Task: estimate the r²SCAN result for ordered Sc0.6In0.4N (space group Immm).
Answer: ΔEf -1.28 eV atom⁻¹

Task: estimate the r²SCAN result for the (100) surface of eta2-AlCu (space group C2/m) (4.0 Å film).
Answer: DOS near EF (about ±0.2 eV) 0.421 states/eV per atom

Task: estimate the SevenNet-0 (machine-learned potential) result for the (110) surface of Ge-IV (H-passivated thin film, t = 10.0 Å).
Answer: surface energy γ relative to the bulk crystal and gas-phase H2 0.106 J m-2

Task: estimate the PBE+D3(BJ) result for PbGeAs2 (space group Cm).
Answer: V/N 25.3 Å^3/atom

Task: estimate the PBE+D3(BJ) result for InGa3Se2S2 (space group P3m1).
Answer: lattice parameter a 3.747 Å and lattice parameter c 15.95 Å

Task: estimate the HSE result for the (010) surface of Ge3SSeTe (space group Cm) (6.0 Å thin film).
Answer: EA 4.09 eV

Q: What does GGA-PBEsol give for ordered Ga0.5Al0.5N (space group P3m1)?
A: The calculated maximum bandgap in the neighbourhood of the Fermi energy is 2.696 eV and the calculated energy gap between occupied and unoccupied states is 2.696 eV.

Q: What does rSCAN give for an ultrathin sheet of orthorhombic GeS (1-layer)?
A: The E_vac − E_VBM is 5.31 eV.
Experimentally, GeS (orthorhombic (GeS-type, Pnma)) has an ionisation energy of 5.7 eV (photoemission).

Q: What does r2SCAN+rVV10 give for neutral Ta_i in PtTaSe4 (space group P-3m1) (simulation box of 24 atoms)?
A: The DOS near EF (about ±0.4 eV) is 0.412 states/eV per atom.

Task: estimate the r²SCAN result for the (11-20) surface of Cs4PBr (space group R-3m) (6.2 Å thin film).
Answer: EA 1.33 eV

Task: estimate the GGA-PBEsol result for Ni_Co in calcite-type CoCO3 (sublattice concentration 1/8).
Answer: total spin moment ms of the cell 1 Bohr magnetons and maximum atom-resolved spin moment 2.508 Bohr magnetons

Task: estimate the r²SCAN result for MoNiAl4 (space group I4/mmm) (remark: doubtful).
Answer: DOS near EF (about ±0.4 eV) 0.352 states/eV per atom

Task: estimate the PBE+D3(BJ) result for S_Se in 1T-PtSe2 (sublattice concentration 1/18).
Answer: energy of substitution -0.07 eV

Task: estimate the LDA result for α-ThSi2-type LaSi2 (space group I41/amd).
Answer: DOS near EF (about ±0.2 eV) 0.515 states/eV per atom

Q: What does GGA-PBEsol give for defect chalcopyrite CdGa2Te4 (space group I-4)?
A: The max. Γ phonon freq. (computed cell) is 218.3 1/cm.

Task: estimate the MACE-MPA-0+D3(BJ) (machine-learned potential) result for CaSrPCl (space group P4/mmm).
Answer: stiffness matrix element C44 22.19 GPa, Voigt-Reuss-Hill Poisson ratio ν_VRH 0.234, longitudinal acoustic velocity (polycrystalline average) 5.360 km/s, speed of sound (shear waves, polycrystal) 3.157 km/s and Debye temperature from elastic constants 349.2 K

Task: estimate the GGA-PBEsol result for MoZrN2 (space group P-6m2).
Answer: lattice parameter a 2.980 Å and lattice parameter c 5.571 Å

Q: What does MACE-MPA-0 (machine-learned potential) give for the (001) surface of In (space group Cmce) (5.1 Å thin film)?
A: The specific surface energy is 0.33 J m-2.
Experimentally, In (I4/mmm) has a mean surface energy of 0.63 J/m² (generally measured just below melting point).

Q: What does GGA-PBEsol give for the (010) surface of RhIr3 (space group C2/m) (4.1 Å thin film)?
A: The electron work function is 4.86 eV.

Task: estimate the SCAN result for the (100) surface of Ba2SnPbO6 (space group I4/m) (11.8 Å film).
Answer: E_vac − E_VBM 6.16 eV

Q: What does RPBE give for the (0001) surface of corundum-type In2O3 (space group R-3c) (12.3 Å film)?
A: The calculated electronic band gap is 1.28 eV.
In experiments on bulk In2O3 (corundum (α), R-3c), the optical gap is 3.7 eV.

Task: estimate the r²SCAN result for ordered Hf0.75Zr0.25PtGe (space group P-43m) (remark: doubtful: it includes the strain energy of another functional's geometry).
Answer: ΔEf -1.10 eV atom⁻¹

Task: estimate the GGA-PBEsol result for the (001) surface of rock-salt RbBr (space group Fm-3m) (10.2 Å film).
Answer: mean nearest-neighbour distance 3.403 Å, geometric slab thickness excluding atomic radii 6.842 Å and shortest interatomic distance 3.386 Å

Task: estimate the GGA-PBEsol result for a neutral N interstitial in HfVO4 (space group Cmmm) (24-atom cell).
Answer: DOS near EF (about ±0.4 eV) 0.314 states/eV per atom, spin polarization near the Fermi level 89.88 %, total spin moment ms of the cell 3 Bohr magnetons and maximum atom-resolved spin moment 0.985 Bohr magnetons